With revPBE, we obtain for orthorhombic CsYHgSe3 (No. 63) an atomic volume of 34.5 Å^3/atom. Measurements on CsYHgSe3 (Cmcm) find a volume of 30.65 Å³/atom (153 K, diffraction).